DFT results

1. MgZnHg2SeTe3 [Aem2]: HSE06 cell volume per atom 31.4 A^3/atom
2. ScFe3B2 [P6/mmm, No. 191]: PBEsol cell volume per atom 10.3 A^3/atom
3. bcc Sr, (111) biaxial strain, ε = +0.75%: r²SCAN+rVV10 cell volume per atom 55.6 A^3/atom [lab value: unstrained Sr (Fm-3m): volume 56.32 Å³/atom (diffraction)]
4. CrSO4 [C2/c, No. 15]: r2SCAN cell volume per atom 13.6 A^3/atom
5. Zr4B2SbS [P-6m2, No. 187]: TM cell volume per atom 17.4 A^3/atom
6. FePt3Pd8 [P2/m]: PBEsol cell volume per atom 14.4 A^3/atom
7. Ba3ZrTi2O9 [Pmm2, No. 25], under an applied pressure of 3 GPa: PET-OMat-S+D3(BJ) (machine-learned potential) cell volume per atom 13.5 A^3/atom
8. ZnGeF6 [P-31c, No. 163]: SevenNet-0 (machine-learned potential) cell volume per atom 12.5 A^3/atom
9. TiCrIrZn [F-43m, No. 216], parallel spins: PBEsol cell volume per atom 13.8 A^3/atom
10. 4H-GeC [P63mc, No. 186], -1.5% [0001] uniaxial strain: r2SCAN cell volume per atom 11.8 A^3/atom
11. Al2W5 [R-3m]: PET-MAD-S 1.6 (machine-learned potential) cell volume per atom 15.6 A^3/atom
12. CuGe4Se5 [Immm, No. 71]: SevenNet-l3i5 (machine-learned potential) cell volume per atom 21.5 A^3/atom